Simulation summary

We ran DFT (r2SCAN) on Hg3STe2 (I-4m2) and found that its volume per atom is 32 A^3/atom. When lead at the zirconium position in tetragonal BaZrO3 (#140) (1 out of 8) is calculated with hybrid DFT (HSE06), the theoretical largest eigenvalue gap in the neighborhood of the Fermi level is 4.260 eV and the theoretical HOMO-LUMO energy gap ΔEHL is 4.260 eV. In the lab, undoped BaZrO3 (Pm-3m) shows a band gap of 4.97 eV (powder, 295 K, diffuse reflectance). When tetragonal ZrTaNb2 (#123) is calculated with mBEEF, the N(E) within ~0.4 eV of EF is 1.463 states/eV per atom. When oxygen at the sulfur position (site 2 of 3) in orthorhombic LaS2 (#62) (1 out of 32) is calculated with hybrid DFT (HSE06), the ΔE_sub is -0.7 eV. When hexagonal La2PdAgGe2 (#187) is calculated with HISS, the N(E) within ~0.4 eV of EF is 0.425 states/eV per atom. We ran hybrid DFT (HSE06) on rhombohedral K3ScCl6 (#148) and found that its theoretical largest eigenvalue gap in the neighborhood of the Fermi level is 5.913 eV and its theoretical HOMO-LUMO energy gap ΔEHL is 5.913 eV. When a neutral O vacancy (2-fold site) in NaBi2TaO6 (R3) (40-atom cell, from the pure elements) is calculated with OFR2 (remark: doubtful: it includes the strain energy of another functional's geometry), the formation energy E_f is 4.8 eV. When monoclinic SrSO3(010) (#11) (slab thickness = 7.9 Å) is calculated with DFT (r2SCAN), the mean nearest-neighbour distance is 1.728 Å, the z_max − z_min of the slab's atomic positions is 7.476 Å and the separation of the closest pair of atoms is 1.507 Å.